{"compound": "Rb2MgO2", "space_group": "Ibam", "method": "HSE06", "mean atomic volume [Å3/atom]": 19.2}
{"compound": "ZnBe3Te4", "space_group": "I-42m", "method": "r2SCAN", "mean atomic volume [Å3/atom]": 24.0}
{"compound": "NaInSe2", "space_group": "R-3m", "lab value": "volume = 23.79 Å³/atom (diffraction)", "method": "r2SCAN", "mean atomic volume [Å3/atom]": 24.1}
{"compound": "Sr3Se2Br2", "space_group": "R-3m", "method": "r2SCAN+rVV10", "mean atomic volume [Å3/atom]": 32.9}
{"compound": "CsNi2SiO3(AsO4)", "space_group": "R-3", "method": "HSE06", "mean atomic volume [Å3/atom]": 13.2}
{"compound": "CoNiSb", "space_group": "F-43m", "method": "r2SCAN", "mean atomic volume [Å3/atom]": 16.1}
{"compound": "Sc6SeS5", "space_group": "C2/m", "method": "r2SCAN", "mean atomic volume [Å3/atom]": 18.1}
{"compound": "CaLa8Ru27Si17C", "space_group": "Amm2", "method": "r2SCAN", "mean atomic volume [Å3/atom]": 16.4}
{"compound": "WTcIr2", "space_group": "P4/mmm", "method": "r2SCAN", "mean atomic volume [Å3/atom]": 14.5}
{"compound": "SrHfSiO5", "space_group": "C2/c", "method": "HSE06", "mean atomic volume [Å3/atom]": 13.4}
{"compound": "Tl2Si2Se5", "space_group": "Cmcm", "method": "r2SCAN", "mean atomic volume [Å3/atom]": 30.9}
{"compound": "Li2ZnSiC2", "space_group": "I-42d", "method": "r2SCAN", "mean atomic volume [Å3/atom]": 9.3}